compound	space group	case	method	result	experiment
Ga₃Al₃Sb₂PAs₃	Cm, monoclinic	ε_[100] = -3%, uniaxial	evGW0@PBEsol	calculated direct band gap 1.623 eV	-
ZnSb2SeSCl2	Cm	-	AM05	CBM effective mass 0.30 m_e	-
GeSe2	Fdd2	-1.2% biaxial strain in the (100) plane	PET-OMat-S+D3(BJ) (machine-learned potential)	average volume per atom 28.5 Å³ per atom	-
3R-MoS₂	R3m, rhombohedral	-	TASK	orientationally averaged effective hole mass (harmonic average) 0.737 m_e	MoS2 (2H, P63/mmc): hole mass 0.8 m_e (in the basal plane, 20 K, ARPES)
FeBi₂O₆	Pnnm, orthorhombic	at a pressure of 20 GPa	LDA+U	average DOS within approximately ±0.4 eV of the Fermi level 0.287 states/eV per atom; spin polarization near EF 13.89 %; maximum atom-resolved spin moment 3.624 μ_B	-
BaBi	P6̄m2, hexagonal	-	GGA-PBEsol	average volume per atom 43.9 Å³ per atom	-
GdY₃Cu₂O₈	Amm2, orthorhombic	ε_[010] = -1%, uniaxial	GGA-PBEsol	lattice parameter a 5.429 Å; cell length b 5.363 Å; lattice constant c 11.64 Å; theoretical density 6.654 g/cc; average distance from each atom to its closest neighbor 2.089 Å; minimum first-shell distance around O 1.908 Å	-
C2H4N4	P21/c	at 0.5 GPa	HSE06+D3(BJ)	calculated energy band gap 6.25 eV	-